layered LiCoO2 [R-3m], +1% biaxial strain in the (0001) plane by HSE06 hybrid DFT -> calculated electronic band gap 4.04 eV
YSc [P6̄m2, hexagonal], (0001) plane strained biaxially by +2.4% by PET-MAD-S 1.6 (machine-learned potential) -> lowest zone-center optical phonon frequency (negative if imaginary) 111.3 1/cm
WSeTe, two-dimensional (2D) nanosheet by PET-OMAD-S (machine-learned potential) (remark: without LO-TO splitting) -> highest phonon wavenumber at q = 0 (without LO–TO splitting) 281 1/cm
Au₃In [Pm3̄m, cubic] by MACE-MPA-0 (machine-learned potential) -> cell volume per atom 18.9 Å³/atom [experiment: Au3In (Pmmn): volume = 17.98 Å³/atom (diffraction)]
Cd₅ZnS₃Se₃ [P3m1, trigonal] by Stillinger-Weber (force field) (remark: without LO-TO splitting) -> highest phonon wavenumber at q = 0 (without LO–TO splitting) 437 1/cm
ferroelectric LiNbO3 [R3c], -1% uniaxial strain along [1-100] by DFT (PBEsol) (remark: without LO-TO splitting) -> highest phonon wavenumber at q = 0 (without LO–TO splitting) 877 1/cm [experiment: unstrained LiNbO3 (R-3): highest zone-centre phonon = 738 cm⁻¹ (powder, Raman scattering)]
cubic Cs3Sb [Fm-3m] by PET-OMAD-S (machine-learned potential) -> cell volume per atom 45.8 Å³/atom
CoAgCu [P3m1, trigonal] by DFT (PBEsol) (remark: not the ground state) -> enthalpy of formation 0.29 eV/atom
CuPt-ordered In₂PAs, (0001) plane strained biaxially by -2% by DFT (PBEsol) -> out-of-plane strain normal to (0001) 1.249 %
PtAu [P4/mmm, tetragonal] by r2SCAN+rVV10 -> calculated electronic band gap 0.00 eV [experiment: Au0.5Pt0.5 (alloy): band gap = 0 eV (metallic, no gap)]
CsRbCd2F6 [Fm-3m], -2% uniaxial strain along [111] by PET-OMat-S (machine-learned potential) -> cell volume per atom 18.5 Å³/atom
Cu2InGaO4 [C2/m], -1% uniaxial strain along [001] by PET-OMAD-S (machine-learned potential) -> E(ε) − E(0) 0.579 meV/atom, applied uniaxial stress (σ > 0 for tension) -1.566 GPa
MgZnGe₂O₆ [R3, rhombohedral], under uniaxial strain of +1.2% in the [112̄0] direction by rigid-ion Morse (force field) -> cell volume per atom 9.9 Å³/atom
Cs3Bi2 [C2/c], +1% uniaxial strain along [100] by PW91 -> near-Fermi-level density of states (DOS, window half-width ≈ 0.2 eV) 1.182 states/eV per atom
Li₈SnO₆ [P6₃cm, hexagonal] by DFT (PBEsol) -> single-crystal elastic constant C13 43.69 GPa, single-crystal elastic constant C33 127.3 GPa, single-crystal elastic constant C44 52.51 GPa, Poisson's ratio (Hill) 0.256, polycrystalline longitudinal elastic wave velocity vl 6.590 km s⁻¹, transverse wave speed cT in a polycrystalline solid 3.776 km s⁻¹
ZnBeSeTe [P3m1, trigonal] by r2SCAN meta-GGA -> cell volume per atom 22.7 Å³/atom
CdI2-type MgI₂ [P3̄m1, trigonal], strained +3.38% in shear between [11̄00] and [112̄0] by PBE+D3(BJ) -> total (electronic + ionic) dielectric constant 7.5
Mo4Se3Te5 [Pm], +3% uniaxial strain along [010], other dimensions held by DFT-LDA -> calculated electronic band gap 0.00 eV
HfGeZrTiO8 [I-4], +0.8% biaxial strain in the (001) plane by PET-MAD-S 1.6+D3(BJ) (machine-learned potential) -> cell volume per atom 10.6 Å³/atom
VNbO₄ [Cmmm, orthorhombic], (010) plane strained biaxially by +3% by DFT (PBEsol) -> first-shell V bond distance (max.) 2.026 angstrom, out-of-plane strain normal to (010) -1.383 %
W₂GeSi₃ [Pm, monoclinic], under uniaxial strain of +3% in the [001] direction by SevenNet-l3i5 (machine-learned potential) -> cell volume per atom 14.3 Å³/atom
NbN [I41md], -2.25% biaxial strain in the (001) plane, other dimensions held by PET-OMAD-S (machine-learned potential) -> E(ε) − E(0) 27.29 meV/atom, mean in-plane stress σ∥ (positive = tensile) -19.75 GPa
Hg₄S₂SeTe [P3m1, trigonal], P3m1 ordering, 10% unlike pairs by DFT (PBEsol) -> calculated electronic band gap 0.00 eV
WCrO6 [P4/mmm] by DFT (PBE) -> enthalpy of formation -1.64 eV/atom